{"formula": "3R-MoS2", "sg": "R3m", "case": "-2% biaxial strain in the (0001) plane", "xc": "PBE+D3(BJ)", "remark": "without LO-TO splitting", "ω_max(Γ) [cm^-1]": 471, "experimental value": "unstrained MoS2 (P63/mmc): highest zone-centre phonon 470 cm⁻¹ (300 K, infrared reflectivity)"}
{"formula": "Cd₂HgS₃", "sg": "I4̄m2", "xc": "PET-OMat-S+D3(BJ) (machine-learned potential)", "remark": "without LO-TO splitting", "ω_max(Γ) [cm^-1]": 280}
{"formula": "RuNiAl₂", "sg": "P4/mmm", "case": "(001) in-plane biaxial strain of -0.8%", "xc": "MACE-MPA-0 (machine-learned potential)", "remark": "without LO-TO splitting", "ω_max(Γ) [cm^-1]": 375}
{"formula": "TiP", "sg": "P6₃/mmc", "xc": "MACE-MPA-0 (machine-learned potential)", "remark": "without LO-TO splitting", "ω_max(Γ) [cm^-1]": 350}
{"formula": "Rh₂O₃", "sg": "R3̄c", "case": "(0001) in-plane biaxial strain of +0.8%", "xc": "r2SCAN", "remark": "without LO-TO splitting", "ω_max(Γ) [cm^-1]": 618}
{"formula": "fluorite-type ScH₂", "sg": "Fm3̄m", "xc": "PBEsol", "remark": "without LO-TO splitting", "ω_max(Γ) [cm^-1]": 1208}
{"formula": "half-Heusler TiPtSn", "sg": "F-43m", "xc": "PBEsol", "remark": "without LO-TO splitting", "ω_max(Γ) [cm^-1]": 217}
{"formula": "TiHfCN", "sg": "P4/mmm", "case": "(001) in-plane biaxial strain of +2.25%", "xc": "PBE", "remark": "without LO-TO splitting", "ω_max(Γ) [cm^-1]": 645}
{"formula": "InVO₄-V", "xc": "PBEsol", "remark": "without LO-TO splitting", "ω_max(Γ) [cm^-1]": 805, "experimental value": "InVO4 (Cmcm): highest zone-centre phonon 918 cm⁻¹ (Raman)"}
{"formula": "HfSi₂Ge₃", "sg": "P3m1", "xc": "PET-OMat-S (machine-learned potential)", "remark": "without LO-TO splitting", "ω_max(Γ) [cm^-1]": 360}
{"formula": "Na₂HgSn", "sg": "F4̄3m", "xc": "PBEsol", "remark": "without LO-TO splitting", "ω_max(Γ) [cm^-1]": 181}
{"formula": "Sb4GaVS10", "sg": "Cm", "xc": "PBE", "remark": "without LO-TO splitting", "ω_max(Γ) [cm^-1]": 456}
{"formula": "cubic CdSe", "sg": "F4̄3m", "case": "(111) in-plane biaxial strain of -1.5%", "xc": "PET-OMat-S (machine-learned potential)", "remark": "without LO-TO splitting", "ω_max(Γ) [cm^-1]": 160, "experimental value": "unstrained CdSe (zincblende, F-43m): zone-centre TO phonon 169 cm⁻¹ (300 K)"}
{"formula": "GeS", "case": "2D slab, in-plane strain: +0.5%, biaxial", "xc": "PBEsol", "remark": "without LO-TO splitting", "ω_max(Γ) [cm^-1]": 332}
{"formula": "ScGaO₃", "sg": "R32", "xc": "SevenNet-l3i5 (machine-learned potential)", "remark": "without LO-TO splitting", "ω_max(Γ) [cm^-1]": 630}
{"formula": "Ga₄Te₂SeS", "sg": "P3m1", "xc": "PET-MAD-S 1.6+D3(BJ) (machine-learned potential)", "remark": "without LO-TO splitting", "ω_max(Γ) [cm^-1]": 308}